Computed values

Formula & Symmetry & Theory & Result & measured \\
\hline
YNi2Al3 & P6/mmm & DFT (PBEsol) & electron-phonon resistivity at room temperature along the direction of highest conductivity 13.02 μΩ cm; ratio of the largest to the smallest principal resistivity 1.93; phonon-limited electrical resistivity at 77 K from the Ziman formula 2.89 μΩ cm; phonon-limited (1/ρ)(dρ/dT) at room temperature 0.37 % per K; τ$_{Drude}$(300 K) 11.8 fs; plasma frequency (PBEsol) 4.65 eV & - \\
RbAcO2 & R-3m & r2SCAN meta-GGA & clamped-ion permittivity ε$_∞$ computed with the r2SCAN functional 3.42 & - \\
O$_2$Th & Fm-3m & r2SCAN with independent particles and HSE06's gap, at 589 nm & n at 589 nm 2.07 & refractive index 2.105 (at 589.3 nm, quoted from Ellis and Lindstrom) \\
BrNbO$_2$ & P2$_1$/m & r2SCAN+rVV10 & cell volume per atom 17.3 Å³ per atom & - \\
NaTl3Te4 & I422 & r2SCAN+rVV10 & magnetic moment 0.00 Bohr magnetons per atom & - \\
CuLiS$_2$Zn & P3m1 & r2SCAN meta-GGA & high-frequency relative permittivity 6.19; minimum optical vibrational frequency 50 1/cm; highest zone-centre vibrational frequency including the LO shift 349 1/cm; vibrational frequency of lithium moving in phase with its own copies 233 1/cm & - \\
K6(B3O6)(N3)3 & R32 & r2SCAN meta-GGA & ΔE$_f$ -1.25 eV per atom & - \\
KBaAs & F-43m & the Bethe-Salpeter equation (on r2SCAN's bands) & BSE binding energy of the lowest singlet exciton 0.379 eV; energy separation from S$_1$ to the first bright excitonic state 98 meV; splitting between the lowest singlet and the first non-dark singlet 70 meV; total oscillator strength of the first bright excitonic transition 0.17 per nm³; oscillator strength of the first bright exciton along its strongest polarization direction 0.2 per nm³; singlet–triplet energy gap ΔE$_{ST}$ 14.8 meV & - \\